r2SCAN meta-GGA run on samarium nickel aluminum sulfide Sm₃NiAlS₇ in No. 173 (remark: without LO-TO splitting) finished: highest Γ-point phonon frequency = 482 1/cm
r2SCAN+rVV10 run on VO(S₂O₇)(SO₄) in No. 2 (remark: without LO-TO splitting) finished: highest Γ-point phonon frequency = 1311 1/cm
r2SCAN+rVV10 run on BiB₄O₆(OH)₃ in No. 2 (remark: without LO-TO splitting) finished: highest Γ-point phonon frequency = 3464 1/cm
r2SCAN+rVV10 run on barium indium phosphide BaIn₂P₂ in No. 194 (remark: without LO-TO splitting) finished: highest Γ-point phonon frequency = 274 1/cm
r2SCAN+rVV10 run on beryllium telluride BeTe in No. 166 (remark: without LO-TO splitting) finished: highest Γ-point phonon frequency = 471 1/cm; vs experiment: BeTe (F-43m): highest zone-centre phonon = 461 cm⁻¹ (film, Raman scattering)
r2SCAN meta-GGA run on barium gallium nitride Ba₃GaN₃ in No. 176 (remark: without LO-TO splitting) finished: highest Γ-point phonon frequency = 575 1/cm
r2SCAN meta-GGA run on Lu₆Ge₄O₁₇ in No. 13 (remark: without LO-TO splitting) finished: highest Γ-point phonon frequency = 889 1/cm
PBEsol+U run on LiEuPSe₄ in No. 40 (remark: without LO-TO splitting) finished: highest Γ-point phonon frequency = 431 1/cm
r2SCAN+U run on manganese chromium vanadium oxide MnCrVO₄ in No. 74 (remark: has imaginary modes; without LO-TO splitting) finished: highest Γ-point phonon frequency = 669 1/cm
r2SCAN meta-GGA run on barium strontium oxide Ba₂SrO₃ in No. 71 (remark: without LO-TO splitting) finished: highest Γ-point phonon frequency = 329 1/cm
r2SCAN meta-GGA run on antifluorite K₂O (remark: without LO-TO splitting) finished: highest Γ-point phonon frequency = 215 1/cm
r2SCAN+rVV10 run on NO3Br in P212121 (remark: without LO-TO splitting) finished: highest Γ-point phonon frequency = 1601 1/cm
r2SCAN meta-GGA run on sodium chromium titanium sulfide Na₂Cr₂TiS₆ in No. 12 (remark: without LO-TO splitting) finished: highest Γ-point phonon frequency = 369 1/cm
r2SCAN+U run on FeV(PO₄)₂F₂ in No. 2 (remark: without LO-TO splitting) finished: highest Γ-point phonon frequency = 1131 1/cm
r2SCAN meta-GGA run on CaSc2TiO6 in R3 (remark: without LO-TO splitting) finished: highest Γ-point phonon frequency = 681 1/cm
r2SCAN meta-GGA run on neodymium nickel germanide NdNi₂Ge₂ in No. 139 (remark: without LO-TO splitting) finished: highest Γ-point phonon frequency = 247 1/cm
r2SCAN meta-GGA run on Mn2CrSe3S in Cm (remark: without LO-TO splitting) finished: highest Γ-point phonon frequency = 307 1/cm
r2SCAN meta-GGA run on AgAlGeS₄ in No. 82 (remark: without LO-TO splitting) finished: highest Γ-point phonon frequency = 431 1/cm
r2SCAN meta-GGA run on magnesium gallium tantalum nitride Mg₂GaTaN₄ in No. 31 (remark: without LO-TO splitting) finished: highest Γ-point phonon frequency = 833 1/cm
r2SCAN meta-GGA run on monoclinic CaGa₂O₄ (remark: without LO-TO splitting) finished: highest Γ-point phonon frequency = 770 1/cm
r2SCAN meta-GGA run on calcium palladium vanadium oxide CaPdVO₅ in No. 2 (remark: without LO-TO splitting) finished: highest Γ-point phonon frequency = 886 1/cm
r2SCAN meta-GGA run on Ca₂Te₂O₇ in No. 8 (remark: without LO-TO splitting) finished: highest Γ-point phonon frequency = 775 1/cm
r2SCAN+U run on LaVOS₂ in No. 12 (remark: without LO-TO splitting) finished: highest Γ-point phonon frequency = 553 1/cm
r2SCAN meta-GGA run on copper magnesium oxide CuMg₉O₁₀ in No. 12 (remark: has imaginary modes; without LO-TO splitting) finished: highest Γ-point phonon frequency = 663 1/cm
r2SCAN meta-GGA run on cobalt manganese telluride Co₃MnTe₄ in No. 215 (remark: without LO-TO splitting) finished: highest Γ-point phonon frequency = 230 1/cm
r2SCAN+U run on cobalt chromium oxide CoCrO₄ in No. 63 (remark: without LO-TO splitting) finished: highest Γ-point phonon frequency = 983 1/cm
r2SCAN+rVV10 run on BaAgScTe₂Se in No. 63 (remark: has imaginary modes; without LO-TO splitting) finished: highest Γ-point phonon frequency = 219 1/cm
r2SCAN meta-GGA run on Ca4ZrTi3Si4O20 in P-1 (remark: without LO-TO splitting) finished: highest Γ-point phonon frequency = 1004 1/cm
r2SCAN meta-GGA run on lithium gadolinium phosphide Li₃GdP₂ in No. 164 (remark: without LO-TO splitting) finished: highest Γ-point phonon frequency = 472 1/cm
r2SCAN+rVV10 run on NH4TiOF3 in Pma2 (remark: has imaginary modes; without LO-TO splitting) finished: highest Γ-point phonon frequency = 3440 1/cm
r2SCAN meta-GGA run on zinc fluoride ZnF₂ in No. 60 (remark: without LO-TO splitting) finished: highest Γ-point phonon frequency = 512 1/cm; vs experiment: ZnF2 (rutile, P42/mnm): highest zone-centre phonon = 522 cm⁻¹ (single crystal, B2g mode)
r2SCAN+rVV10 run on barium zinc arsenide BaZn₂As₂ in No. 70 (remark: without LO-TO splitting) finished: highest Γ-point phonon frequency = 238 1/cm